Measurements on Mn2AlB2 (Cmmm) find an ordered moment of 0.71 μB (for Mn, 1.6 K, neutron powder diffraction). We ran WC on Mn2AlB2 MAB phase (Cmmm) and found that its D(E) averaged from about 0.4 eV below to about 0.4 eV above E_F is 0.627 states/eV per atom, its spin polarization around the Fermi energy is 15.22 % and its maximum local spin moment is 0.331 Bohr magnetons.
We ran DFT-PBEsol on NbAsP (#8) and found that its D(E) averaged from about 0.4 eV below to about 0.4 eV above E_F is 0.153 states/eV per atom.
When Hf_Nb in ordered Ta0.25Nb0.75N (#187) (1/9 substitution) is calculated with DFT-PBEsol (remark: doubtful), the D(E) averaged from about 0.4 eV below to about 0.4 eV above E_F is 0.203 states/eV per atom.
When Zr substituting for Nb in A15 Nb3Sn (Pm-3n) (16.7% Zr) is calculated with DFT (r2SCAN) (remark: doubtful: the average over energy may be far from the value at the Fermi level itself, and can even change the other way), the D(E) averaged from about 0.4 eV below to about 0.4 eV above E_F is 1.152 states/eV per atom.
When MoMn2Si (#225) is calculated with DFT-PBE (remark: doubtful), the D(E) averaged from about 0.4 eV below to about 0.4 eV above E_F is 0.484 states/eV per atom.
We ran DFT-PBEsol on HfTi3N4 (R-3m) and found that its D(E) averaged from about 0.4 eV below to about 0.4 eV above E_F is 0.382 states/eV per atom.
We ran DFT-PBE on a neutral C interstitial in RuO2 (P42/mnm) (24-atom cell) and found that its D(E) averaged from about 0.4 eV below to about 0.4 eV above E_F is 0.567 states/eV per atom.
We ran LAK on neutral V_Al (site 3 of 6) in TaNbMo2Al12 (#47) (supercell size: 32 atoms) and found that its D(E) averaged from about 0.4 eV below to about 0.4 eV above E_F is 0.212 states/eV per atom.
We ran WC on P_C (site 3 of 4) in Ta5NbC6 (#10) (16.7% P doping) and found that its D(E) averaged from about 0.4 eV below to about 0.4 eV above E_F is 0.395 states/eV per atom.
We ran SCAN on InGaAsN (#25) and found that its D(E) averaged from about 0.4 eV below to about 0.4 eV above E_F is 0.231 states/eV per atom.
When Sn_Mo in VMoN2 (#187) (1/8 substitution) is calculated with DFT-PBEsol (remark: doubtful: the average over energy may be far from the value at the Fermi level itself, and can even change the other way), the D(E) averaged from about 0.4 eV below to about 0.4 eV above E_F is 0.485 states/eV per atom.
We ran DFT-PBE on a neutral Zn vacancy in Cu3Zn (P-6m2) (36-atom cell) and found that its D(E) averaged from about 0.4 eV below to about 0.4 eV above E_F is 0.298 states/eV per atom.
When As_N (next to 4 Hf and 2 Ti) in ordered Hf0.5Ti0.5N (#123) (5% As doping) is calculated with DFT-PBEsol, the D(E) averaged from about 0.4 eV below to about 0.4 eV above E_F is 0.414 states/eV per atom.
We ran DFT-PBEsol on a neutral Ni vacancy in Ni2MnSi (Fm-3m) (32-atom cell) and found that its D(E) averaged from about 0.4 eV below to about 0.4 eV above E_F is 0.659 states/eV per atom, its spin polarization around the Fermi energy is -27.05 %, its net spin magnetisation per cell is 29.68 Bohr magnetons and its maximum local spin moment is 3.298 Bohr magnetons.
We ran DFT-PBEsol on a neutral Co-on-Si antisite in CoSi2 (R-3m) (under -2.25% of biaxial strain in the (111) plane, 24-atom cell) and found that its D(E) averaged from about 0.4 eV below to about 0.4 eV above E_F is 0.404 states/eV per atom, its net spin magnetisation per cell is 0.061 Bohr magnetons and its maximum local spin moment is 0.049 Bohr magnetons.
When Ru2Al3 (#139) is calculated with DFT-PBEsol, the D(E) averaged from about 0.4 eV below to about 0.4 eV above E_F is 0.327 states/eV per atom.
We ran DFT-PBEsol on a neutral Sn vacancy in AuMnSn (F-43m) (24-atom cell) and found that its D(E) averaged from about 0.4 eV below to about 0.4 eV above E_F is 0.389 states/eV per atom and its maximum local spin moment is 3.959 Bohr magnetons.
We ran DFT-PBEsol on Ge_Si in ZrVCoSi2 (#119) (10% Ge doping) and found that its D(E) averaged from about 0.4 eV below to about 0.4 eV above E_F is 0.846 states/eV per atom, its spin polarization around the Fermi energy is 14.77 %, its net spin magnetisation per cell is 9.429 Bohr magnetons and its maximum local spin moment is 0.893 Bohr magnetons.
We ran DFT-PBE on Ni4FeRu3 (#166) and found that its D(E) averaged from about 0.4 eV below to about 0.4 eV above E_F is 1.451 states/eV per atom, its spin polarization around the Fermi energy is -12.45 % and its maximum local spin moment is 2.552 Bohr magnetons.
When As_C (site 5 of 7) in Si8C7Ge (#6) (7.14% As doping) is calculated with DFT-PBEsol, the D(E) averaged from about 0.4 eV below to about 0.4 eV above E_F is 0.118 states/eV per atom.
We ran SCAN on Al_Si (site 1 of 2) in TaTi3Si4 (#47) (1/16 substitution) and found that its D(E) averaged from about 0.4 eV below to about 0.4 eV above E_F is 0.525 states/eV per atom.
When neutral V_Bi (site 2 of 3) in PtBi2 (#157) (supercell size: 27 atoms) is calculated with DFT-PBE, the D(E) averaged from about 0.4 eV below to about 0.4 eV above E_F is 0.479 states/eV per atom.
We ran DFT (LDA) on a neutral Zr vacancy in ε-ZrH2 (I4/mmm) (24-atom cell) and found that its D(E) averaged from about 0.4 eV below to about 0.4 eV above E_F is 0.256 states/eV per atom.
We ran DFT-PBE on ordered Hf0.5Zr0.5C (#166) (remark: doubtful: the k-mesh, or the interpolation on it, may be too coarse) and found that its D(E) averaged from about 0.4 eV below to about 0.4 eV above E_F is 0.100 states/eV per atom.